First-principles data

At the DFT (r2SCAN) level, TlSbTeO6 (No. 149) (+2% biaxial strain in the (0001) plane) shows a cell volume per atom of 17.0 Å3/atom.
According to DFT (PBEsol), RaO2 (No. 12) has a cell volume per atom of 17.4 Å3/atom.
According to optB88-vdW, Mg2AuRh (P4/mmm) has an enthalpy of formation of -0.57 eV per atom.
According to DFT (r2SCAN), SnMg (No. 221) has a mean density of states in a window of roughly ±0.2 eV centred on EF of 0.460 states/eV per atom, an unscreened plasma energy averaged over polarisation directions of 10.69 eV and a product of resistivity and electron mean free path, averaged over directions of 6.893 10⁻¹⁶ Ω m².
According to DFT-LDA, Sn4AgCdMg2Sr2 (No. 21) has a mean density of states in a window of roughly ±0.4 eV centred on EF of 0.285 states/eV per atom and an E_mix (ref. SrMgAgSn2 and SrMgCdSn2, both I-4m2) of -5.120 meV atom⁻¹.
According to DD-r2SCANH, Cs3Bi2Br9 (P-3m1) (-3% biaxial strain in the (0001) plane) has a computed E_gap of 4.35 eV. Measurements on unstrained Cs3Bi2Br9 (trigonal layered perovskite derivative, P-3m1) find an optical gap of 2.5 eV (powder, UV-vis diffuse reflectance).
At the SevenNet-0 (machine-learned potential) level, InScN2 (No. 129) shows a lowest q = 0 optical phonon frequency ν_opt (minus sign if imaginary) of 107.0 cm^-1.
At the SCAN level, Fe2CaAs2 (No. 164) (remark: not the ground state) shows a magnetization M of 1.19 μB/atom.
At the MS2 level, MgAs2O6 (No. 162) shows a hole effective mass mh* harmonically averaged over directions of 2.748 m₀.
At the rVV10 level, AuBrCl (No. 11) shows a ⟨d⟩ from the Au site to its 4 NNs of 2.555 Å.
According to hybrid DFT (HSE06), TlZnAs3O6 (No. 146) has a computed minimum direct band gap of 4.194 eV.
According to DFT (PBEsol), Mo2NbSi2 (P4/mbm) has a cell volume per atom of 14.6 Å3/atom.
At the BEEF-vdW level, SnPb3Se4 (No. 166) (-3% biaxial strain in the (0001) plane) shows an E_strained − E_unstrained of 12.11 meV atom⁻¹ and a mean in-plane normal stress in the tension-positive convention of -2.171 GPa.
According to hybrid DFT (HSE06), Ba2ZnWO6 (Fm-3m) (+3.6% biaxial strain in the (110) plane, other dimensions held) has a computed minimum direct band gap of 4.469 eV, an E_strained − E_unstrained of 31.63 meV atom⁻¹ and a mean in-plane normal stress in the tension-positive convention of 9.556 GPa.
According to DFT (PBEsol), NbHf2Si (No. 123) (remark: doubtful) has a c-axis unscreened plasma energy of 3.476 eV and a ρλ product along [001] of 17.79 10⁻¹⁶ Ω m².
At the PET-OMat-S (machine-learned potential) level, SnNiSb (No. 216) shows a bulk elastic modulus of 78 GPa.
At the DFT-LDA level, AlB3P4 (No. 160) shows a mean density of states in a window of roughly ±0.2 eV centred on EF of 0.123 states/eV per atom.
At the r2SCAN+rVV10 level, PbSn2SiO8 (No. 65) shows a cell volume per atom of 11.2 Å3/atom.
According to hybrid DFT (HSE06), wurtzite ZnS (P63mc) (+1.5% uniaxial strain along [1-100]) has a computed E_gap of 3.25 eV. Experimentally, unstrained ZnS (2H, P63mc) has a band gap of 3.91 eV (2 K, gap at Gamma).
According to vdW-DF3-opt2, Pt2LaSrP2 (No. 164) has a mean density of states in a window of roughly ±0.2 eV centred on EF of 0.214 states/eV per atom.
At the HISS level, ZnPdMg5 (No. 123) shows a computed E_gap of 0.00 eV.
At the optB88-vdW level, NaAsS2 (No. 166) (remark: doubtful: it includes the strain energy of another functional's geometry) shows an enthalpy of formation of -0.69 eV per atom.
According to GFN1-xTB (tight binding), AlIn4N5 (No. 44) (-1.2% uniaxial strain along [010]) has a cell volume per atom of 16.2 Å3/atom.
According to DFT (PBEsol), KCsGeCl6 (No. 216) has a shear modulus (VRH average) of 6.63 GPa, an E_Hill of 16.91 GPa, a maximum zone-centre vibrational frequency of the computational cell of 299.1 cm^-1, an E_mix (ref. K2GeCl6 and Cs2GeCl6, both I4/m) of 6.322 meV atom⁻¹, an isotropic Poisson ratio (VRH) of 0.276 and a longitudinal wave velocity of the polycrystalline aggregate of 2.651 km s⁻¹.
At the HISS level, chalcopyrite InCuTe2 shows a computed E_gap of 1.48 eV. Experimentally, InCuTe2 (I-42d) has a band gap of 0.96 eV.
According to DFT (PBEsol), NaGaH4 (F-43m) has a C44 of 10.29 GPa, an isotropic Poisson ratio (VRH) of 0.239, a longitudinal wave velocity of the polycrystalline aggregate of 3.587 km s⁻¹, a transverse wave speed cT in a polycrystalline solid of 2.099 km s⁻¹ and a θD from the mean sound velocity of 296.1 K.
At the TM level, MgSrSb (No. 139) (on the lattice of CaMgSb) shows a mean density of states in a window of roughly ±0.2 eV centred on EF of 0.289 states/eV per atom.
According to optB88-vdW, Sr2GeI6 (R-3m) has a computed minimum direct band gap of 2.039 eV.
According to DFT (PBEsol), CdBeSe2 (No. 8) (-2.25% biaxial strain in the (010) plane) has a computed E_gap of 1.74 eV.
At the DFT (PBEsol) level, K2CsH2F (No. 71) shows an ε∞ (isotropic average) of 2.646 and an isotropically averaged refractive index n(λ → ∞) of 1.627.
According to DFT (PBEsol), LaBaS2 (No. 12) has a cell volume per atom of 27.5 Å3/atom.
According to DFT (r2SCAN), Ca3SiO5 (No. 215) has an electron band mass of 0.45 m₀.